First-principles data

According to PBEsol+D3(BJ), zinc-blende CdTe (space group F-43m) has a mean atomic volume of 32.6 Å3/atom. In the lab, it shows a volume of 34.01 Å³/atom (diffraction).
According to SOGGA, oP10-FeB4 has a formation enthalpy of -0.25 eV/atom.
At the B3LYP+SOC level, Ga3InAs2Sb2 (space group Amm2, orthorhombic) (at 8 GPa) (remark: doubtful: the k-mesh, or the interpolation on it, may be too coarse) shows a calculated energy band gap of 0.55 eV.
According to LDA, Cs2TiF4Cl2 (space group C2/m) (at 2 GPa) has a mean atomic volume of 19.3 Å3/atom.
At the LDA level, MgTl2Te4 (magnesium thallium telluride) (space group R-3m, rhombohedral) shows a mean atomic volume of 34.2 Å3/atom.
According to SCAN, ZnPtPd2 (space group P4/mmm) has a calculated energy band gap of 0.00 eV.
At the CHGNet 0.3.0 (machine-learned potential) level, YGe3 (yttrium germanide) (space group Cmcm, orthorhombic) ([010] axis strained uniaxially by +2%) shows a mean atomic volume of 21.2 Å3/atom.
According to GFN1-xTB (tight binding), In2PAs (space group P3m1) (-2.4% biaxial strain in the (0001) plane) has a mean atomic volume of 26.5 Å3/atom.
At the AM05 level, Ag3AsSe4 (space group P-43m, cubic) shows a formation enthalpy of 0.05 eV/atom.
According to PET-MAD-S 1.6 (machine-learned potential), HfReSn2S8 (hafnium rhenium tin sulfide) (space group C2/m, monoclinic) has a formation enthalpy of -0.77 eV/atom.
At the PBEsol level, CsLuRuH6 (cesium lutetium ruthenium hydride) (space group F-43m, cubic) shows a harmonic average of the effective mass of holes over crystal directions of 2.874 mₑ.
At the LDA level, Ca6Pb2NF (space group Fm-3m) shows a formation enthalpy of -1.55 eV/atom.
At the r2SCAN-L level, AgSnSb (silver tin antimonide) (space group Ima2, orthorhombic) shows a mean atomic volume of 24.5 Å3/atom.
According to PBEsol, B3P2Sb (space group P-4m2) has a wavenumber of the lowest-lying optical phonon at the Brillouin zone centre (negative if imaginary) of 100.6 cm⁻¹.
According to PET-OMAD-S (machine-learned potential), zircon VLuO4 has a mean atomic volume of 12.9 Å3/atom. Experiment gives it a volume of 12.80 Å³/atom (298 K, diffraction).
At the LDA level, L10 NiFe (space group P4/mmm) (remark: without LO-TO splitting) shows a maximum zone-center phonon frequency (no LO-TO splitting) of 311 cm⁻¹.
According to HSE06, Al2Ga2In2Sb5As (space group P1, triclinic) has a formation enthalpy of -0.28 eV/atom.
At the HISS level, CdKSbI5Br (space group P1, triclinic) shows a calculated energy band gap of 3.33 eV.
At the HSE06 level, AgGaSe2 (silver gallium selenide) (space group P-4m2, tetragonal) shows a calculated energy band gap of 0.94 eV. When AgGaSe2 (I-42d) is measured, the band gap is 1.8 eV (powder, optical band gap).
According to r2SCAN, AgTlTe (silver thallium telluride) (space group P-6m2, hexagonal) has a formation enthalpy of -0.24 eV/atom. In the lab, AgTlTe (Pnma) shows a formation enthalpy of -62.8 kJ/mol (298 K, EMF).
According to HSE06, TaTiC2 (tantalum titanium carbide) (space group P-6m2, hexagonal) has a DOS near EF (about ±0.4 eV) of 0.255 states/eV per atom.
According to LMBJ, Li2MgZnN2 (lithium magnesium zinc nitride) (space group R3m, rhombohedral) has an electron effective mass m* of 0.29 mₑ.
At the HSEsol level, the Ca-La-Pd-Zn compound CaLaPdZn (space group Amm2, orthorhombic) shows a calculated energy band gap of 0.00 eV.
At the PBEsol level, MgCd2BeSSe3 (space group Pm) shows a harmonic average of the effective mass of holes over crystal directions of 0.316 mₑ, a Voigt–Reuss–Hill shear modulus of 19.06 GPa, a Hill Young's modulus EH of 51.24 GPa, a Hill-averaged Poisson ratio of 0.344 and a polycrystalline longitudinal sound velocity of 4.162 km s⁻¹.